ordered InCl$_{0.5}$Br$_{0.5}$ [P4/mmm] by LDA -> V/N 26.5 A^3/atom
W$_3$Ge$_2$Si$_4$ [Fmm2], uniaxial strain ε = +1.2% along [010] by GGA-PBEsol -> V/N 14.0 A^3/atom
Al$_6$P$_5$N [P31m] by GGA-PBEsol -> V/N 18.3 A^3/atom
GaCl$_2$ [Pnna], +1.5% (001) biaxial strain by GGA-PBEsol -> V/N 27.1 A^3/atom [experiment: unstrained GaCl2 (Pnna): volume 27.92 Å³/atom (diffraction)]
AgCuO [Cmcm], -3% biaxial strain in the (100) plane by PET-OMat-S (machine-learned potential) -> V/N 13.8 A^3/atom
dolomite CaMgC$_2$O$_6$ by PET-MAD-S 1.6 (machine-learned potential) -> V/N 10.6 A^3/atom [experiment: volume 10.65 Å³/atom (diffraction)]
B$_3$P$_2$As [Cmc2$_1$] by GFN1-xTB (tight binding) -> V/N 12.3 A^3/atom
CaZnAsI [Pmm2] by GGA-PBE -> V/N 36.4 A^3/atom